First-principles data

InCuTe2 [I-42d] / DFT-PBEsol (remark: doubtful: the gap is so narrow that the bands may be crossed or inverted) / theoretical bandgap 0.05 eV [experiment: band gap = 0.95 eV]